Computed values

Task: estimate the BEEF-vdW result for filled skutterudite CeOs4P12.
Answer: m_spin(Ce) 0.00 Bohr magnetons

Task: estimate the r2SCAN-L result for defect chalcopyrite HgGa2Se4.
Answer: formation energy from the elements -0.6 eV/atom

Q: What does r²SCAN give for BaNd2Ti3O10 [P21/m] (on the r2SCAN+D4 structure) (remark: it relaxed far from the starting structure)?
A: The high-frequency dielectric constant ε_∞ is 4.90.

Q: What does B3LYP give for tetragonal TlSe [I4/mcm]?
A: The formation energy from the elements is -0.3 eV/atom.
In the lab, it shows a formation enthalpy of -14.65 kcal/mol (298 K).

Task: estimate the optB86b-vdW result for Mn2ZnAs2 [P-3m1] (remark: in its own antiferromagnetic order).
Answer: magnetic moment 0.0 Bohr magnetons per atom

Q: What does LDA give for B32 LiIn?
A: The unit-cell parameter a is 6.669 angstrom.
Experimentally, LiIn (Fd-3m) has a = 6.8 Å (B32).

Task: estimate the HSE06+D3 result for CoNb2O6 [Pbcn] (remark: D3 may have made this false).
Answer: high-frequency dielectric constant ε_∞ 4.93

Q: What does PBE0 give for uraninite (UO2)?
A: The formation energy from the elements is -3.9 eV/atom.
As measured, it has a formation enthalpy of -1085.2 kJ/mol (298 K).

Q: What does r2SCANh give for beta-pyrochlore RbOs2O6 (remark: in its own antiferromagnetic order)?
A: The magnetic moment is 0.0 Bohr magnetons per atom.

Q: What does RPA give for ilmenite FeTiO3 [R-3] (on the r2SCAN+U structure) (remark: from ferromagnetic bcc Fe, hcp Ti and O₂ molecules)?
A: The formation energy from the elements is -2.5 eV/atom.
Experiment gives it a formation enthalpy of -288.5 kcal/mol, or -2.502 eV/atom (ilmenite).

Q: What does r2SCAN+D4 give for orthorhombic LaScO3 [Pnma]?
A: The calculated band gap is 4.5 eV.
When it is measured, the band gap is 6.0 eV (onset of optical conductivity).

Task: estimate the BLYP result for SmPO4 [P21/c].
Answer: ε_s 13
In experiments on SmPO4 (P21/c), the static permittivity is 11.1 (ceramic, at microwave frequency).

Q: What does HSE06 give for calcite CaCO3 [R-3c] (remark: of the electrons alone, at long wavelengths)?
A: The refraction index is 1.59 and the double refraction is 0.159.
Experiment gives it a refractive index of 1.58 (chalk, powder, average index) and a size of the birefringence of 0.172 (calcite, at 589 nm).

Q: What does BLYP give for RuO2 [Pa-3]?
A: The incompressibility is 255 GPa.
In the lab, it shows a bulk modulus of 399 GPa (cubic Pa-3).

Task: estimate the PBEsol result for spinel Fe2GeO4.
Answer: formation energy from the elements -1.3 eV/atom

Task: estimate the r2SCAN0 result for PbCu2O2 [C2/c].
Answer: calculated band gap 2.7 eV
Experimentally, it has a band gap of 1.7 eV (powder, optical measurement).

Task: estimate the rev-vdW-DF2 result for Ni2P [P-62m].
Answer: magnetic moment 0.0 Bohr magnetons per atom

Task: estimate the rVV10 result for BiTaO4 [Pnna].
Answer: formation energy from the elements -2.4 eV/atom

Q: What does PBE0 give for CsErZnSe3 [Cmcm] (on the r2SCAN+rVV10 structure) (remark: 4f levels left out)?
A: The calculated band gap is 3.7 eV.
Experimentally, it has an optical gap of 2.56 eV (for the face normal to the 10.9 Å axis, at an unstated temperature, by optical absorption, on a single crystal).

Task: estimate the vdW-DF3-opt2 result for HgTe [F-43m].
Answer: shear modulus of a randomly oriented polycrystal 12.0 GPa, isotropic Young's modulus 32.7 GPa, Poisson's ratio (polycrystalline average) 0.358, second-order elastic constant C11 47.1 GPa, second-order elastic constant C12 34.0 GPa and second-order elastic constant C13 34.0 GPa
Measurements on HgTe (F-43m) find a shear modulus of 14.6 GPa (290 K, Hill average from single-crystal stiffnesses), a Young's modulus of 39.4 GPa (290 K, Hill average from single-crystal stiffnesses), a Poisson's ratio of 0.344 (isotropic average of measured elastic constants), a C11 of 54.8 GPa (zincblende, 290 K) and a C12 of 36.6 GPa (zinc blende, 300 K).

Q: What does r2SCAN+D3 give for Ba2In2Se5 [Pbca]?
A: The unit-cell parameter a is 12.263 angstrom, the cell parameter along the b axis is 13.699 angstrom and the unit-cell parameter c is 13.205 angstrom.
In the lab, it shows a = 12.225, b = 13.657, c = 13.182 Å (diffraction, on the paper's own axes).

Q: What does vdW-DF3-opt2 give for tausonite (SrTiO3)?
A: The shear modulus of a randomly oriented polycrystal is 117 GPa, the isotropic Young's modulus is 290 GPa, the Poisson's ratio (polycrystalline average) is 0.235, the second-order elastic constant C11 is 342 GPa, the second-order elastic constant C12 is 102 GPa and the second-order elastic constant C13 is 102 GPa.
When SrTiO3 (Pm-3m) is measured, the shear modulus is 112.8 GPa (pulse-echo ultrasonics at ambient conditions), the Young's modulus is 285 GPa, the Poisson's ratio is 0.23, the C11 is 322 GPa (cubic perovskite, resonant ultrasound spectroscopy) and the C12 is 104 GPa (cubic perovskite, resonant ultrasound spectroscopy).

Task: estimate the rev-vdW-DF2 result for HoAu3 [Pmmn].
Answer: V/N 19 A^3/atom
In the lab, it shows a volume of 19.13 Å³/atom (diffraction).

Q: What does PBE give for body-centered cubic V?
A: The magnetic moment is 0.0 Bohr magnetons per atom.

Q: What does HSE06 give for K2NiF4-type Ba2ZrS4?
A: The calculated min. direct gap is 1.56 eV.

Q: What does HSE06+D3 give for Ba2GdInTe5 [Cmc21]?
A: The calculated min. direct gap is 1.32 eV.

Task: estimate the PBEsol result for Y3Fe5O12 garnet.
Answer: ε_s 27
In experiments on it, the static permittivity is 15 (garnet, microwave frequency).

Task: estimate the r²SCAN result for alpha-Bi2O2(SeO3).
Answer: formation energy from the elements -1.2 eV/atom
Experiment gives it a formation enthalpy of -884.5 kJ/mol, or -1.146 eV/atom (polycrystal, 298.15 K, decomposition equilibrium).

Task: estimate the BEEF-vdW result for fluorite-type PbF2.
Answer: incompressibility 61 GPa
As measured, it has a bulk modulus of 61 GPa (fluorite).

Task: estimate the BLYP result for CsIO3 [R3m].
Answer: unit-cell parameter a 6.865 angstrom and unit-cell parameter c 8.820 angstrom
Measurements on it find a = 6.605 Å.

Q: What does r2SCANh give for Heusler Fe2VSn?
A: The unit-cell parameter a is 6.074 angstrom.
Experiment gives it a = 5.959 Å (diffraction).

Q: What does PBE+D3 give for Ba2TiGe2O8 [Cmm2] (remark: of the electrons alone, at long wavelengths)?
A: The refraction index is 1.87 and the double refraction is 0.0442.